formula  space group  case  method  remark  result  lab value
Ge2SSe  -  freestanding sheet  rev-vdW-DF2  -  IP 4.8 eV  -
MoSe4W  P-6m2  (0001) biaxial strain, ε∥ = +2.4%, ε⊥ = 0  r2SCANh  -  computed energy gap 1.2 eV  Mo0.5W0.5Se2 (monolayer, P63/mmc): optical gap = 1.63 eV (monolayer, 12 K, photoluminescence)
SrRuO3  Imma  -  PBEsol  -  lattice parameter a 5.483 Å; lattice parameter b 7.775 Å; c-axis length 5.585 Å; volumetric mass density 6.603 g/cm³; average nearest-neighbor distance 2.072 Å  SrRuO3 (orthorhombic, Pnma): density = 6.484 g/cm³
BaSrTi2O6 (BST50)  I4mm  under biaxial strain of -2.4% in the (001) plane  r2SCAN  -  mean atomic volume 12 Å3/atom  -
C15 HfNi2  Fd-3m  -  vdW-DF-cx  without LO-TO splitting  maximum zone-center phonon frequency (no LO-TO splitting) 372 cm-1  -
MnBr2 (manganese(II) bromide)  -  freestanding sheet, with the lattice vectors of MnCl2  PBEsol+U  -  highest spin magnetic moment among all atomic sites 4.410 Bohr magnetons  -
rhombohedral chromium(III) selenide  -  under biaxial strain of -1.2% in the (0001) plane  SevenNet-l3i5 (machine-learned potential)  -  ΔE vs. the undeformed cell 1.924 meV atom⁻¹; mean in-plane stress σ∥ (positive = tensile) -1.254 GPa  -
CaIrO3-type gallium oxide  Cmcm  -  PBE  doubtful: it includes the strain energy of another functional's geometry  ΔE relative to C2/m 217.1 meV atom⁻¹  -